DFT results

When C12H4I4O2S4 (space group P-1, triclinic) (at 3 GPa) is calculated with r²SCAN+D3(BJ), the lattice constant a is 6.593 Å, the lattice constant b is 7.047 Å, the lattice constant c is 9.442 Å, the density is 3.548 g/cm³, the mean distance to the nearest neighbour is 1.423 Å and the shortest distance from S to its first shell of neighbours is 1.712 Å. Experimentally, C12H4I4O2S4 (P-1) has a = 7.1, b = 7.729, c = 9.751 Å (single crystal, 300 K, synchrotron single-crystal X-ray diffraction, on the paper's own axes).
When Mg5HgS4Se2 (space group P3m1, trigonal) (-4.5% (11-20) biaxial strain, out-of-plane dimension fixed) is calculated with MGGAC, the onset of strong absorption (10 per μm) is 4.470 eV, the reflectance at 589 nm is 13.61 %, the refractive index at 589 nm is 2.169, the extinction coefficient at 589 nm is 0.000, the refractive index at 193 nm is 2.890 and the extinction coefficient at 193 nm is 0.702.
When CoPdSe3 (space group R3c, rhombohedral) is calculated with DFT-r2SCAN, the density of states within about 0.2 eV of the Fermi level is 0.627 states/eV per atom.
We ran GAM on TaW5Ti (space group Fmm2, orthorhombic) and found that its formation energy is 0.0 eV per atom.
When In2GaSb3 (space group C2/c) is calculated with PET-MAD-S 1.6 (machine-learned potential), the formation energy is 0.0 eV per atom.
We ran DFT-r2SCAN on PbCdSn4S6 (space group P2/m) and found that its formation energy is -0.5 eV per atom.
We ran DFT-r2SCAN on Ba2IrZnS6 (space group Fm-3m, cubic) and found that its Poisson's ratio (Hill average) is 0.393, its longitudinal speed of sound in a polycrystal is 4.170 km/s, its transverse speed of sound in a polycrystal is 1.754 km/s and its elastic Debye temperature is 209.7 K.
When Be2ZnCd2SSe4 (space group Cc, monoclinic) (P1-type order, 58% pairs of dissimilar atoms) is calculated with DFT-PBEsol, the formation energy is -0.7 eV per atom.
When BiHBrI (space group P3m1, trigonal) is calculated with SevenNet-0+D3(BJ) (machine-learned potential), the formation energy is -0.5 eV per atom.
When ZrPd2Cu (space group I4/mmm, tetragonal) is calculated with DFT (LDA) (remark: doubtful: it includes the strain energy of another functional's geometry), the formation energy is -0.6 eV per atom.
When cyclohexasulfur (sulfur) (at 1.5 GPa) is calculated with PET-OMAD-S+D3(BJ) (machine-learned potential) (remark: without LO-TO splitting), the highest zone-center phonon frequency is 443 cm⁻¹. In experiments on S (R-3) at ambient pressure, the highest zone-centre phonon is 471 cm⁻¹ (183 K, Raman).
We ran rev-vdW-DF2+SOC on RbMnSb (space group P4/nmm) (on the lattice of RbMnBi) and found that its net magnetic moment is 0.0 μB per atom.
We ran r²SCAN+rVV10 on Ni3Ag3Ga2 (space group Pmmm, orthorhombic) and found that its formation energy is 0.0 eV per atom.
We ran PET-OMat-S (machine-learned potential) on Rb4AuI2Cl (space group Imma) and found that its formation energy is -1.4 eV per atom.
We ran SevenNet-l3i5+D3(BJ) (machine-learned potential) on C2H8CdI2N4Se2 (space group P21/c) and found that its bulk modulus is 10 GPa.
When LaCdPS (space group R-3m) (+1.8% shear strain between [0001] and [1-100]) is calculated with optB88-vdW, the mean electron effective mass is 0.16 electron masses.
When TiMoVO6 (space group P-31c, trigonal) (in the unit cell of TiMoTaO6) is calculated with TASK, the net magnetic moment is 0.3 μB per atom.
We ran PET-OMAD-S (machine-learned potential) on Ti8ZnC4 (space group I4/m) (remark: without LO-TO splitting) and found that its highest zone-center phonon frequency is 689 cm⁻¹.
When ordered Sc0.5In0.5N (space group R-3m, rhombohedral) is calculated with PET-MAD-S 1.6 (machine-learned potential), the elastic constant C44 is 90.08 GPa, the Poisson's ratio (Hill average) is 0.253, the longitudinal speed of sound in a polycrystal is 7.271 km/s, the transverse speed of sound in a polycrystal is 4.180 km/s and the elastic Debye temperature is 605.3 K.
We ran DFT-HSE06 on LiBSe2 (space group I-42d, tetragonal) and found that its calculated band gap is 2.8 eV.
When MoRh6Ga (space group P4/mmm) is calculated with DFT-HSE06 (remark: without LO-TO splitting), the highest zone-center phonon frequency is 261 cm⁻¹.
When VCr2AlB4 (space group Pmmm, orthorhombic) is calculated with SevenNet-l3i5 (machine-learned potential), the formation energy is -0.6 eV per atom.
We ran DFT-PBEsol on Sc2MnPt9 (space group I4/mmm, tetragonal) (I4/mmm-type order, 56% pairs of dissimilar atoms) and found that its volume is 15 Å³ per atom.
We ran DFT-HSE06 on Ta4VMn5 (space group P4/mmm, tetragonal) (ε_biax = +1% in the (001) plane) and found that its calculated band gap is 0.0 eV.
When In4AlP3Sb2 (space group Imm2, orthorhombic) (at 8 GPa) is calculated with DFT-HSE06, the calculated band gap is 1.1 eV.
When MgBi2O6 (space group P4_2/mnm, tetragonal) (+2% (001) biaxial strain, out-of-plane dimension fixed) is calculated with DFT-r2SCAN, the reflectance at 589 nm is 20.10 %, the refractive index at 589 nm is 2.499, the extinction coefficient at 589 nm is 0.518, the refractive index at 193 nm is 1.857 and the extinction coefficient at 193 nm is 0.625.
When BaSrAu4Sn4 (space group P4mm, tetragonal) is calculated with PET-OMat-S (machine-learned potential), the volume is 27 Å³ per atom.
We ran DFT-PBEsol on Cd2AlNS2 (space group Cmc2_1, orthorhombic) (in the unit cell of Zn2AlNS2) and found that its calculated band gap is 2.0 eV.
When Ru3Ni3Ge2Si2 (space group Cm, monoclinic) (ε_biax = -1% in the (010) plane) is calculated with DFT-r2SCAN, the density of states within about 0.2 eV of the Fermi level is 0.649 states/eV per atom, the energy relative to the unstrained cell is 1.961 meV/atom and the mean in-plane stress, positive in tension is -2.308 GPa.
When AgAu2Sn4 (space group R-3m) is calculated with DFT-r2SCAN (remark: doubtful), the density of states within about 0.2 eV of the Fermi level is 0.396 states/eV per atom.
When Ta5Ga6 (space group Cmmm, orthorhombic) is calculated with DFT-r2SCAN, the density of states within about 0.4 eV of the Fermi level is 0.410 states/eV per atom.
We ran DFT-HSE06 on titanium (space group Pm-3n, cubic) and found that its density of states within about 0.2 eV of the Fermi level is 0.498 states/eV per atom, its spin polarisation near the Fermi level is -54.32 % and its largest spin moment on one atom is 1.083 μB.